Ca3Sn in P63/mmc
functional: r²SCAN+SOC
N(E) within ~0.4 eV of EF: 0.380 states/eV per atom

SrPdSb, (11-20) film, about 9 Å thick (on the ordered crystal's own axes)
functional: MS-PBEl
E_vac − EF: 3.74 eV

ZrNbN2 in P63mc
functional: HSE06
elastic tensor component C33: 555.8 GPa
elastic tensor component C44: 169.8 GPa
Poisson's ratio (Hill): 0.275

PbSe (lead(II) selenide) in P63/mmc, (10-10) face, 10.9 Å thick layer
functional: PBEsol
ionization energy: 4.50 eV

Nb2C (niobium subcarbide) in P-3m1, Cu dopant on a Nb site (Cu_Nb), 1/18 substitution
functional: r2SCAN
unit-cell parameter a: 3.124 angstrom
c lattice constant: 4.953 angstrom
average nearest-neighbor distance at the 3-coordinate dopant site: 2.258 angstrom
change in average atomic volume: -1.098 %

BaYZn2Ge2, slab model of the (11-20) surface, thickness t ≈ 8 Å (ordered-cell indices), Cd substitution at the outermost Zn sites
functional: PBEsol
E_vac − EF: 3.58 eV

Ga3Al2P3Sb2 in Imm2
functional: r²SCAN+SOC
theoretical minimum vertical band gap: 0.684 eV

Ti4NiAl7(0 0 1) surface in Immm, 12.0 Å thick layer
functional: PBEsol
N(E) within ~0.2 eV of EF: 0.709 states/eV per atom

Y5Ag2In in I4/mcm, Hg dopant on an In site (Hg_In), 1/4 substitution
functional: LDA
N(E) within ~0.4 eV of EF: 1.302 states/eV per atom

InGa2Sb3 in C2
functional: PBEsol
unit-cell parameter a: 7.851 angstrom
unit-cell edge length b: 9.412 angstrom
c lattice constant: 7.836 angstrom

WPd7 in I4/mmm, Au dopant on a Pd site (Au_Pd) (next to 8 Pd and 4 W), 1/28 substitution
functional: TM
remark: doubtful: it includes the strain energy of another functional's geometry
ΔE_sub: 0.69 eV

Mg6RhAg2(0001) surface in P-3m1, 8.7 Å thick layer
functional: r²SCAN+SOC
surface energy: 0.96 J m⁻²

Mg3Cd4ZnO8 in Pmm2, neutral vacancy on the O sublattice (V_O) (next to 1 Cd and 5 Mg), 32-atom host supercell
functional: r2SCAN
mean outward relaxation of the nearest neighbours around the defect: -0.005 angstrom
max. displacement of host atoms: 0.713 angstrom

CaAu2Zn5 in Immm, neutral C interstitial, 24-atom cell, from the pure elements
functional: vdW-DF-C09
remark: doubtful: it includes the strain energy of another functional's geometry
formation enthalpy: 2.35 eV

ilmenite-type calcium tin oxide(10-11) surface, 18.2 Å thick layer
functional: PBEsol
ionization energy: 5.10 eV
observed: CaSnO3 (Pnma): ionisation energy 8.305 eV (film, 12 nm, in situ UPS)

AgHgS in C2/m
functional: GW (G0W0 from r²SCAN)
theoretical energy gap: 1.61 eV

In3Al5PAs7 in Cm, neutral Al antisite on the As site (Al_As) (site 7 of 7), 48-atom host supercell
functional: HSE06
remark: doubtful: the moment doesn't fit the electron count, so bands are partly filled on this k-mesh
theoretical maximum gap around the Fermi energy: 0.604 eV
theoretical energy gap between occupied and unoccupied states: 0.000 eV
net μ_spin per cell: 1 Bohr magnetons
largest single-site spin moment (m_max): 0.080 Bohr magnetons

InGa2AlP4 in I-4
functional: DD-r²SCANH
theoretical maximum gap around the Fermi energy: 2.477 eV
theoretical energy gap between occupied and unoccupied states: 2.477 eV

Au2GeSb in R-3m
functional: MS-PBEl
N(E) within ~0.4 eV of EF: 0.439 states/eV per atom

L12 Pt3Ag in Pm-3m, (311) surface, 3.6 Å film
functional: r2SCAN
E_vac − EF: 5.08 eV

YHf2N3, slab model of the (11-20) surface, thickness t ≈ 10 Å (ordered-cell indices), Sc substitution at the outermost Y sites
functional: r2SCAN
N(E) within ~0.2 eV of EF: 0.464 states/eV per atom

MgAgF4 in P21/c, neutral H at an interstitial site (H_i), 24-atom host supercell
functional: PBEsol
N(E) within ~0.4 eV of EF: 0.299 states/eV per atom

Rb4KF5(0 0 1) surface in I4/m, 11.1 Å thick layer
functional: HSE06
ionization energy: 7.14 eV

Pt3Ga(1 0 1) surface in I4/mcm, 4.5 Å thick layer
functional: TM
remark: doubtful: it includes the strain energy of another functional's geometry
surface energy: 2.02 J m⁻²